bcc Ta, -1% [001] uniaxial strain by DFT (PBEsol) => volume 17.6 Å³ per atom [experimental value: unstrained Ta (Im-3m): volume 18.01 Å³/atom (diffraction)]
CuInGe in F-43m, No. 216 by PET-OMAD-S (machine-learned potential) => volume 19.5 Å³ per atom
CuAg2O in C2/m by HSE12 => volume 14.0 Å³ per atom
wurtzite MgTe by PET-MAD-S 1.6 (machine-learned potential) => volume 33.8 Å³ per atom [experimental value: volume 33.00 Å³/atom (diffraction)]
Zr2AgGa in P4/mmm, No. 123 by AM05 => volume 18.5 Å³ per atom
ZnCdSn3O8 in Cm, No. 8, +1% [010] uniaxial strain by PET-MAD-S 1.6 (machine-learned potential) => volume 13.1 Å³ per atom
AlGaO3 in Cmc2_1, No. 36 by SCAN+rVV10 => volume 9.7 Å³ per atom
LaPt5Al2 in I4/mmm by vdW-DF3-opt2 => volume 16.6 Å³ per atom
BeCd2Hg2Se5 in I-4m2, No. 119 by DFT (PBEsol) => volume 25.9 Å³ per atom
LaMn2Ge2N in Cmmm, -1% biaxial strain in the (001) plane by r2SCAN meta-GGA => volume 15.8 Å³ per atom
V2WMo in Fm-3m by optB86b-vdW => volume 14.3 Å³ per atom
AlB2-type BaGa2 in P6/mmm, No. 191 by r2SCAN meta-GGA => volume 28.8 Å³ per atom
Cs3Rb5Te4 in Pm, No. 6 by DFT-LDA => volume 43.2 Å³ per atom
TiIr2Ga in I4/mmm, No. 139 by DFT-LDA => volume 13.8 Å³ per atom
Cs2BaSrCl6 in P4/m, No. 83 by ωB97X => volume 37.7 Å³ per atom
CsNa2As in R3m, No. 160 by MACE-MPA-0 (machine-learned potential) => volume 37.2 Å³ per atom
hcp Pt in P63/mmc by DFT (PBEsol) => volume 15.1 Å³ per atom [experimental value: Pt (Fm-3m): volume 15.09 Å³/atom (diffraction)]
Ag3VSSe3 in R3m by HSE06 hybrid DFT => volume 29.7 Å³ per atom
Mo2CuAl in I4/mmm, No. 139 by BLYP => volume 15.3 Å³ per atom
NaLi2BiI6 in R3, +1.5% biaxial strain in the (0001) plane by AM05 => volume 36.6 Å³ per atom
MgZnTh2N4 in Pmm2, No. 25 by MACE-MPA-0 (machine-learned potential) => volume 15.8 Å³ per atom
CaMg3Se4 in Cm, No. 8 by DFT (PBEsol) => volume 28.0 Å³ per atom
MgCuO2 in Cmme, No. 67, +1.5% [010] uniaxial strain by r2SCAN meta-GGA => volume 9.4 Å³ per atom
AgCuIn2S2Te2 in C2, No. 5 by r2SCAN meta-GGA => volume 27.2 Å³ per atom
SrCaSn in F-43m, No. 216 by OFR2 => volume 38.1 Å³ per atom [experimental value: SrCaSn (Pnma): volume 35.12 Å³/atom (diffraction)]
MgCN2 in P6_3/mmc, No. 194 by optB88-vdW => volume 11.1 Å³ per atom
Mg4IrCu in I422, No. 97, under 2.5 GPa pressure by HISS => volume 17.5 Å³ per atom
TaTi2Ru3 in P4/mmm, No. 123 by HSE06 hybrid DFT => volume 14.7 Å³ per atom
Nb10CoIr in C2/m, No. 12 by DFT (PBEsol) => volume 16.5 Å³ per atom
Ta2MnFeRu4 in I4/mmm by HSE06 hybrid DFT => volume 14.6 Å³ per atom
Zn3S2Te in I-4m2, No. 119, +3.6% (001) biaxial strain by PET-OMat-S (machine-learned potential) => volume 23.8 Å³ per atom
AuGaTe2 in P1, No. 1 by DFT-LDA => volume 25.8 Å³ per atom